| Formula | Space group | System | lab value | Method | Remark | Result |
|---|---|---|---|---|---|---|
| trigonal NaAlS2 | P-3m1, #164 | - | - | HSE06+BSE | - | ground-state direct-exciton binding energy 0.494 eV; RI at 589 nm (incl. excitons) 2.452 |
| Cu3InRh2O6 | C2/m | - | - | WC | doubtful: it includes the strain energy of another functional's geometry | formation enthalpy -0.88 eV/atom |
| cubic AuSnSb | F-43m, #216 | - | - | HSE06 hybrid DFT | - | mean Fermi speed 6.930 10⁵ m/s |
| D019 WCo3 | - | -3% uniaxial strain along [0001], other dimensions held | - | EAM (force field) | without LO-TO splitting | top zone-centre optical mode 333 1/cm |
| tetragonal SrCdBiF | P4/nmm, #129 | +2% uniaxial strain along [110] | - | r2SCAN meta-GGA | - | calculated minimum direct band gap 0.820 eV |
| hexagonal PtCd5 | P-62m, #189 | on the lattice of PtAg5 | - | r2SCAN meta-GGA | - | calculated VBM–CBM gap 0.00 eV |
| triclinic Ni3V2O8 | P-1, #2 | - | Ni3V2O8 (Cmce): ordered moment 2.4 μB (single crystal, for Ni, 0.1 K, single-crystal neutron diffraction) | MS0 | - | largest on-site spin moment 1.688 μB |
| triclinic BeZnSn2P2As2 | P1, #1 | - | - | DD-r2SCANH | - | calculated VBM–CBM gap 1.52 eV |